## In2GeSiO7 (Cm), -2.4% biaxial strain in the (010) plane
SevenNet-l3i5 (machine-learned potential) results
volume: 12.6 Å³ per atom

## ZrTi5N6 (C2/m, monoclinic), +1% [100] uniaxial strain
GFN1-xTB (tight binding) results
volume: 9.3 Å³ per atom

## In5PAs4 (I-4, tetragonal), -3% [100] uniaxial strain
PBE+D3(BJ) results
volume: 27.7 Å³ per atom

## YScTa2O8 (P2, monoclinic), -0.75% biaxial strain parallel to (010)
DFT (PBEsol) results
volume: 12.0 Å³ per atom

## orthorhombic sodium tantalate (Pnma, orthorhombic), +1% [001] uniaxial strain
PET-OMat-S (machine-learned potential) results
volume: 12.2 Å³ per atom
measured: unstrained NaTaO3 (Pnma): volume = 11.74 Å³/atom (diffraction)

## aluminum oxide (R3m, rhombohedral), -1.5% [11-20] uniaxial strain
rigid-ion Morse (force field) results
volume: 8.8 Å³ per atom
measured: unstrained Al2O3 (R-3c): volume = 8.50 Å³/atom (diffraction)

## CdZnSe2 (P3m1, trigonal)
r2SCAN meta-GGA results
volume: 25.8 Å³ per atom

## Pb4BeS4Se (Cm, monoclinic)
DFT (PBE) results
volume: 27.2 Å³ per atom

## Sc2H3P3O9 (P63/m, hexagonal), -1.5% biaxial strain parallel to (0001)
DFT (PBE) results
volume: 14.1 Å³ per atom
measured: unstrained Sc2H3P3O9 (P63/m): volume = 13.52 Å³/atom (293 K, diffraction)

## CeNO4 (Cmcm), +1.5% uniaxial strain along [100]
MACE-MPA-0 (machine-learned potential) results
volume: 17.4 Å³ per atom

## BST50 (Pm, monoclinic), at a pressure of 4 GPa
PBE+U results
remark: doubtful
volume: 12.5 Å³ per atom

## rutile MgF2 (P42/mnm), -1% biaxial strain in the (001) plane
DFT (PBE) results
volume: 11.1 Å³ per atom
measured: unstrained MgF2 (P42/mnm): volume = 10.88 Å³/atom (diffraction)

## Pb4SSe2Te (R3m, rhombohedral), -1% biaxial strain parallel to (0001)
PET-OMat-S (machine-learned potential) results
volume: 30.3 Å³ per atom

## InBSb2 (P3m1, trigonal)
PET-OMat-S (machine-learned potential) results
volume: 25.8 Å³ per atom

## Y6InAlN8 (C2/m, monoclinic), +0.75% [100] uniaxial strain
r2SCAN meta-GGA results
volume: 13.7 Å³ per atom

## TiIrO4 (Cmmm, orthorhombic)
MACE-MPA-0 (machine-learned potential) results
volume: 11.1 Å³ per atom

## FeCo3 (Pmm2)
EAM (force field) results
volume: 11.2 Å³ per atom

## Ga4As3Sb (R3m, rhombohedral)
DFT (PBEsol) results
volume: 24.1 Å³ per atom

## CaZn4Cu (Cmmm, orthorhombic), -0.75% biaxial strain parallel to (001)
DFT (PBEsol) results
volume: 16.1 Å³ per atom

## defect chalcopyrite cadmium gallium telluride (I-4, tetragonal)
PBE+D3(BJ) results
volume: 32.2 Å³ per atom
measured: volume = 31.32 Å³/atom (diffraction)

## Hg2Zn4Se3Te3 (P3m1, trigonal)
DFT (PBEsol) results
volume: 27.2 Å³ per atom

## C2Si3 (R-3m)
DFT-LDA results
volume: 11.3 Å³ per atom

## niobium arsenide (I41md, tetragonal)
AM05 results
volume: 17.1 Å³ per atom
measured: volume = 17.39 Å³/atom (diffraction)

## Sr2TiSnO6 (I4/m, tetragonal), at a pressure of 2.5 GPa
PET-OMat-S (machine-learned potential) results
volume: 12.8 Å³ per atom